* wurtzite cadmium monosulfide: HSE06@PBE calculated band gap 2.13 eV [expt.: band gap 2.42 eV]
* Se6SnTi2 [P-31m], [11-20], [1-100] shear strain component = +1.2%: r2SCAN+D3(BJ) calculated band gap 0.00 eV
* Pu3Ga [P4mm]: HSE12s density of states within about 0.4 eV of the Fermi level 0.653 states/eV per atom, largest spin moment on one atom 4.332 μB
* Cd3PbSeTe3 [Pmm2]: HSE06 calculated band gap 1.70 eV
* Mn2CoPt2Pd3 [Amm2], at 20 GPa: r2SCAN magnetic moment 1.38 μB/atom
* B2NbV [P-1]: AM05 (remark: doubtful: it includes the strain energy of another functional's geometry) formation energy -0.87 eV/atom
* BiLiO2 [P2_1/m]: MACE-MPA-0+D3(BJ) (machine-learned potential) formation energy -1.68 eV/atom
* As5BGa2In2 [Cm], uniaxial ε_[100] = +2%, ε⊥ = 0: PBEsol energy relative to the unstrained cell 3.664 meV/atom, uniaxial stress, positive in tension 2.606 GPa
* Ga5N4P [I-4m2], -0.5% biaxial strain in the (001) plane: WC density of states within about 0.2 eV of the Fermi level 0.046 states/eV per atom
* CdHg3MgSe5 [C2221]: MACE-MPA-0 (machine-learned potential) transverse speed of sound in a polycrystal 1.470 km/s, elastic Debye temperature 158.1 K
* Co2Fe5Pt [I-4m2]: PBEsol (remark: doubtful: the cells may differ in a second way, such as a distortion that only some of them made, so their differences needn't come from the stated change) magnetic moment 2.11 μB/atom
* IrTe6Br3 [R-3c], +1.5% uniaxial strain along [0001], other dimensions held: rev-vdW-DF2 electron effective mass 0.31 m_e
* CsO5RbSb2 [P1]: HSE06 calculated smallest direct gap 4.719 eV
* sulfurous anhydride [Aea2], under 2 GPa: r2SCAN+D3(BJ) calculated band gap 2.53 eV
* titanium(III) oxybromide [Pmmn]: PBEsol+DMFT calculated band gap 0.00 eV [expt.: band gap 1.65 eV]
* Cl5MoORb2 [I4mm], (110)-plane biaxial strain: -1%: r2SCAN volume 27.0 Å³/atom
* CaYZn2Ga4 [Amm2]: PET-MAD-S 1.6 (machine-learned potential) shear modulus (Hill average) 23.67 GPa, Young's modulus (Hill average) 63.26 GPa, Poisson's ratio (Hill average) 0.336, longitudinal speed of sound in a polycrystal 4.030 km/s, transverse speed of sound in a polycrystal 2.002 km/s, elastic Debye temperature 251.0 K
* CoMo3Rh4 [Cmm2]: r2SCAN+rVV10 density of states within about 0.2 eV of the Fermi level 1.024 states/eV per atom
* beta-O [R-3m], +1% biaxial strain in the (0001) plane: r2SCAN+D3(BJ) (remark: doubtful: two programs disagree under rVV10) volume 18.6 Å³/atom
* diindium pentatelluride [Cmc2_1]: rev-vdW-DF2 volume 34.8 Å³/atom [expt.: In2Te5 (C2/c): volume 35.19 Å³/atom (diffraction)]
* Ag3AuBa3In2 [Cm], (100)-plane biaxial strain: -1%: PET-OMat-S (machine-learned potential) volume 30.8 Å³/atom
* C2H14F4O5TeZr [P-1]: LDA calculated smallest direct gap 4.071 eV
* Hf4RuN4 [I4/m]: HSE06 calculated band gap 0.00 eV
* Hg7Se6Te [R3m]: SevenNet-l3i5 (machine-learned potential) elastic constant C44 10.33 GPa, Poisson's ratio (Hill average) 0.366, longitudinal speed of sound in a polycrystal 2.771 km/s, transverse speed of sound in a polycrystal 1.275 km/s, elastic Debye temperature 135.1 K
* Ag2CdGeS2Se2 [Fmm2]: MACE-MPA-0+D3(BJ) (machine-learned potential) bulk modulus 55 GPa
* AgAlSiTe4 [I-4], +2.4% strain applied along the [001] axis: SCAN+rVV10 volume 30.3 Å³/atom
* Fe2Ni9Sn [P4/mmm]: rVV10 volume 12.0 Å³/atom
* CrMnPt6 [P4/mmm]: r2SCAN calculated band gap 0.00 eV
* Cl6NS2Sb [Immm], under 2 GPa: rev-vdW-DF2 volume 23.1 Å³/atom [expt.: Cl6NS2Sb (Immm) at ambient pressure: volume 26.22 Å³/atom (diffraction)]
* Ba2BiI [R-3m]: PET-OMAD-S (machine-learned potential) bulk modulus 19 GPa
* F6NaRh [R-3]: SevenNet-l3i5 (machine-learned potential) lowest optical phonon at the zone centre (negative if imaginary) 71.86 cm⁻¹
* In4Pt [Im-3m]: HSEsol (remark: doubtful) elastic Debye temperature 201.6 K